DFT results

DFT-PBEsol gives a Fe substitutional on Ni in La₂Ni₂Ga (space group P4/mbm, no. 127) (substitution level 1/12) a ΔE_sub of 1.18 eV.

HISS gives a neutral O-site vacancy (4-fold site) in CaCr₂HfO₆ (space group R3, no. 146) (calculated in a cell of 40 atoms) a calculated width of the largest electronic gap close to EF of 3.449 eV, a calculated ε(lowest unoccupied) − ε(highest occupied) of 3.449 eV, a total magnetization of the cell of 0.000 Bohr magnetons and a largest on-site spin moment of 2.994 Bohr magnetons.

DFT-r2SCAN gives the (101) Pt₅Al surface (space group P4/mmm, no. 123) (10.8 Å slab) an avg. NN distance rNN of 2.573 angstrom, a vertical distance between the film's topmost and bottommost nuclei of 10.46 angstrom and a smallest interatomic separation of 2.427 angstrom.

r2SCAN+SOC gives a La substitutional on Sr (13-fold site) in ordered Ba₀.₅Sr₁.₅Zn (space group P4mm, no. 99) (substitution level 1/12) a mean density of states in a window of roughly ±0.4 eV centred on EF of 0.858 states/eV per atom.

HSEsol predicts that Te substituting for Cl in FrCdCl3 (space group P63/mmc) (1 in 18) has a calculated width of the largest electronic gap close to EF of 2.215 eV, a calculated ε(lowest unoccupied) − ε(highest occupied) of 1.423 eV, a total magnetization of the cell of 1 Bohr magnetons and a largest on-site spin moment of 0.601 Bohr magnetons.

DFT-PBEsol predicts that a neutral Se-on-Hg antisite (site 1 of 4) in MgHg4SeTe4 (space group Imm2) (30-atom cell) has a calculated width of the largest electronic gap close to EF of 0.370 eV and a calculated ε(lowest unoccupied) − ε(highest occupied) of 0.370 eV.

DFT (LDA) gives the (100) surface of TiNiGeSi (space group Pmn21) (3.8 Å film) a workfunction of 4.81 eV.

DFT-HSE06 predicts that a Sn substitutional on Al in cubic Laves phase lanthanum dialuminide (substitution level 1/32) has a mean density of states in a window of roughly ±0.4 eV centred on EF of 0.436 states/eV per atom.

DFT-HSE06 predicts that strontium molybdate (space group Cmcm, no. 63) has a formation energy from the elements of -2.53 eV/atom. Measurements on SrMoO4 (I41/a) find a formation enthalpy of -1549 kJ/mol (298 K, Kubaschewski's thermochemical tables).

DFT (LDA) gives an Au substitutional on Cu in TaCo₄Cu (space group F-43m, no. 216) (substitution level 1/4) (remark: doubtful: it includes the strain energy of another functional's geometry) a ΔE_sub of -0.14 eV.

DSH gives a neutral H interstitial in BaSbAsO6 (space group P312) (27-atom cell) (remark: doubtful) a calculated width of the largest electronic gap close to EF of 3.277 eV.

DFT-r2SCAN predicts that CoNi₅ (space group P2/m, no. 10) has a net spin moment of 0.90 Bohr magnetons per atom.